Crystal & Space group & System & Theory & Result & observed \\
\hline
CaCl2-type CaBr$_{2}$ & No. 58 & +1% axial strain in the [010] direction & DFT-PBEsol & average electron effective mass 0.77 m₀ & - \\
WS$_{2}$ & No. 194 & +1.5% axial strain in the [1$\bar{1}$00] direction & PET-OMat-S+D3(BJ) (machine-learned potential) & E$_{strained}$ − E$_{unstrained}$ 2.620 meV atom⁻¹; tension-positive uniaxial stress 3.173 GPa & - \\
delta′-NbN & P63/mmc & started as P63/mmc & BLYP & volume per atom 11.4 A^3/atom & volume 10.55 Å³/atom (diffraction) \\
TaTiN2 & P4/mmm & +1.6% biaxial strain in the (001) plane & DFT (LDA) & lowest q = 0 optical phonon frequency ν$_{opt}$ (minus sign if imaginary) 151.4 cm⁻¹ & - \\
TaLaO$_{4}$ & No. 13 & - & DFT-PBEsol & E$_{form}$ -3.33 eV atom⁻¹ & - \\
Pb2TiNbO6 & P4/mmm & +3% shear strain between [100] and [001] & DFT-PBEsol & electronic DOS in a window of about ±0.2 eV centered on the Fermi energy 0.239 states/eV per atom & - \\
TiSiC$_{2}$ & No. 186 & - & GW (G0W0@PBEsol) & computed band gap 1.68 eV & - \\
hexagonal BN & - & +1.5% biaxial strain parallel to (0001) & rev-vdW-DF2 & perpendicular strain ε$_{⊥}$ along the (0001) normal 0.235 % & - \\
AlSiGeTaO$_{8}$ & No. 119 & (001)-plane biaxial strain: +1%, cell clamped out of plane & DFT-PBE & computed minimum direct energy gap 3.739 eV & - \\
CaAl2ZrO6 & R32 & - & DFT-r2SCAN & computed band gap 4.18 eV & - \\
TaN & No. 187 & at the lattice parameters of WN & DFT-PBE & mean NN distance 2.202 Å; mean Ta-site bond distance (CN = 6) 2.202 Å & - \\
GaSc$_{3}$N$_{4}$ & No. 166 & at the lattice parameters of Sc$_{3}$InN$_{4}$ & DFT-PBEsol & average electron effective mass 0.35 m₀ & - \\
SrCaTi2O6 & P4/mmm & - & DFT-r2SCAN & volume per atom 11.7 A^3/atom & - \\
HgZn$_{2}$STe$_{2}$ & No. 156 & - & DFT-PBE & computed band gap 0.00 eV & - \\
Hg$_{5}$PbS$_{3}$Se$_{3}$ & No. 8 & - & DFT-PBEsol & E$_{form}$ -0.19 eV atom⁻¹ & - \\
PtHfS$_{2}$Se$_{2}$ & No. 164 & - & rev-vdW-DF2 & computed minimum direct energy gap 1.158 eV & - \\
Sb$_{2}$CO$_{5}$ & No. 44 & 3 GPa & PBE+D3(BJ) & cell length a 3.399 Å; b 4.478 Å; cell length c 13.25 Å; density ρ 5.525 g/cm3; mean NN distance 1.721 Å; d$_{min}$(C–first shell) 1.283 Å & - \\
AlCuO$_{2}$ & No. 99 & - & PBE+U & electronic DOS in a window of about ±0.2 eV centered on the Fermi energy 0.148 states/eV per atom & - \\
Cu2O & Pn-3m & -3% uniaxial strain along [111] & DFT-PBEsol & computed band gap 0.51 eV & unstrained Cu2O (Pn-3m): band gap 2.2 eV (0 K) \\
PtTe$_{2}$ & - & sheet, +2% in-plane biaxial strain & PET-OMAD-S (machine-learned potential) & lowest q = 0 optical phonon frequency ν$_{opt}$ (minus sign if imaginary) 130.3 cm⁻¹ & - \\
Zr$_{4}$GeO$_{10}$ & No. 166 & - & rigid-ion Morse (force field) & G$_{VRH}$ 137.0 GPa; Hill-averaged Young's modulus 355.9 GPa; stiffness matrix element C11 451.2 GPa; stiffness matrix element C12 188.4 GPa; stiffness matrix element C13 234.6 GPa; stiffness matrix element C33 441.0 GPa & - \\
wurtzite MnN & - & -1% biaxial strain parallel to (0001) & DFT-PBEsol & net magnetic moment μ 0.62 μB/atom & - \\
VSeO$_{5}$ & No. 62 & - & DFT-PBE & volume per atom 14.5 A^3/atom & - \\
TiN & - & +3% axial strain in the [001] direction & GFN1-xTB (tight binding) & volume per atom 9.3 A^3/atom & unstrained TiN (Fm-3m): volume 9.49 Å³/atom (diffraction) \\